DFT results

crystal & space group & system & functional & remark & calculated E$_g$ (direct) [eV] & measured \\
\hline
rhombohedral perovskite CsGeCl$_3$ & - & [1$\bar{1}$00] axis strained uniaxially by -0.75% & GW (G0W0 from LDA) & - & 3.673 & - \\
KCaCO3F & P-6m2 & -1.2% biaxial strain in the (0001) plane & PBEsol & - & 4.411 & - \\
PdPtSe2S2 & - & sheet, +1.5% uniaxial strain along a shortest lattice vector & HSE06@PBE & - & 2.293 & - \\
KTaO$_3$ & R$\bar{3}$ & - & HSE06@PBE & - & 6.590 & KTaO3 (Pm-3m): smallest direct gap = 4.15 eV (295 K, spectroscopic ellipsometry) \\
Li2La2Ti3O10 & I4/mmm & - & r2SCAN+rVV10 & - & 2.642 & band gap = 3.64 eV (powder) \\
KRbSn$_2$O$_3$ & R$\bar{3}$m & - & HSE06@PBE & - & 1.547 & - \\
Sb$_2$S$_3$ & C2/m & -3% (001) biaxial strain & r2SCAN+D3(BJ) & - & 1.227 & unstrained Sb2S3 (Pnma): smallest direct gap = 1.72 eV (single crystal, direct, optical absorption) \\
SnHfSi$_2$O$_8$ & Imm2 & pressurized to 5 GPa & r2SCAN & - & 3.835 & - \\
ZnGePAs & I2$_1$2$_1$2$_1$ & [010] axis strained uniaxially by -1% & HSE06@PBE & - & 1.303 & - \\
LaLuO$_3$ & P3m1 & shear strain of +4.5% between the [0001] and [1$\bar{1}$00] directions & HSE06@PBE & - & 6.037 & LaLuO3 (Pnma): optical gap = 5.6 eV (at an unstated temperature, on a single crystal) \\
InOH & Fddd & - & PBE & - & 2.312 & - \\
In$_2$PAs & P$\bar{4}$m2 & -1.2% (001) biaxial strain & HSE06 & - & 0.943 & - \\
BaCd2P2 & P-3m1 & - & PBE & - & 0.757 & band gap = 1.46 eV (powder, photoluminescence) \\
ZnPbO$_2$ & P4mm & - & rev-vdW-DF2 & - & 1.809 & - \\
Sc2GaN3 & P-3m1 & - & rSCAN & - & 2.436 & - \\
SnGe$_3$Se$_4$ & - & 2D form, in-plane ε$_{xx}$ = ε$_{yy}$ = +0.8% & rSCAN & doubtful: it relaxed to a cell whose proportions differ from the given one's by over 8% & 1.826 & - \\